Calculated properties

Zn2HgBeTe4 [I-4], substitutional cadmium on the zinc site (site 2 of 2), 1 in every 10 substituted
functional: r2SCAN
lattice parameter a: 6.133 Å
c lattice constant: 12.23 Å
average of the 4 shortest interatomic distances from the doping site: 2.826 Å
atomic volume change ΔΩ/Ω_0: 1.016 %

wolframite-type VInO4, substitutional manganese on the indium site, 1 in every 4 substituted
functional: HSE06
lattice parameter a: 4.674 Å
lattice constant b: 5.646 Å
c lattice constant: 4.863 Å
average of the 6 shortest interatomic distances from the doping site: 2.078 Å
atomic volume change ΔΩ/Ω_0: -1.996 %

Fe4LuB [P6/mmm]
functional: PBEsol
lattice parameter a: 4.910 Å
c lattice constant: 6.923 Å
lab value: a = 5.007 Å (CeCo4B type, 298 K)

Pd4TaMg3 [P4/mmm], substitutional niobium on the tantalum site, 1 in every 4 substituted
functional: r2SCAN
lattice parameter a: 2.954 Å
c lattice constant: 14.43 Å
average of the 12 shortest interatomic distances from the doping site: 2.864 Å
atomic volume change ΔΩ/Ω_0: -0.010 %

AlGaCu4TiSc [P4/mmm], substitutional germanium on the aluminum site, 1 in every 4 substituted
functional: r2SCAN
lattice parameter a: 4.264 Å
c lattice constant: 6.105 Å
average of the 8 shortest interatomic distances from the doping site: 2.609 Å
atomic volume change ΔΩ/Ω_0: -0.083 %

Ru2Ba3NaO9 [P-3m1]
functional: r2SCAN
lattice parameter a: 5.743 Å
c lattice constant: 7.103 Å

Pb13SbSn2S16 [P1]
functional: PBEsol
lattice parameter a: 8.287 Å
lattice constant b: 8.307 Å
c lattice constant: 11.78 Å

RbNa2AuO2 [Pnnm]
functional: r2SCAN
lattice parameter a: 5.630 Å
lattice constant b: 9.898 Å
c lattice constant: 4.046 Å
lab value: a = 5.59, b = 9.928, c = 4.086 Å (diffraction, on the paper's own axes)

Bi4Sn2In5 [P2/m]
functional: PBEsol
lattice parameter a: 8.345 Å
lattice constant b: 3.356 Å
c lattice constant: 10.97 Å

ErAgW2O8 [C2/m], Mo substituting for W (4-fold site), 1 in 4
functional: PBEsol
lattice parameter a: 9.806 Å
lattice constant b: 10.66 Å
c lattice constant: 7.153 Å
average of the 4 shortest interatomic distances from the doping site: 1.819 Å
atomic volume change ΔΩ/Ω_0: -0.257 %

WNiLaNaO6 [P21/m], substitutional lead on the sodium site, 1 in every 4 substituted
functional: r2SCAN
lattice parameter a: 5.557 Å
lattice constant b: 5.520 Å
c lattice constant: 7.859 Å
average of the 7 shortest interatomic distances from the doping site: 2.634 Å
atomic volume change ΔΩ/Ω_0: 1.795 %

Al2InTi3 [P4/mmm], substitutional niobium on the titanium site (next to 8 Al and 4 Ti), 1 in every 12 substituted
functional: r2SCAN
lattice parameter a: 2.881 Å
c lattice constant: 12.32 Å
average of the 12 shortest interatomic distances from the doping site: 2.856 Å
atomic volume change ΔΩ/Ω_0: 0.217 %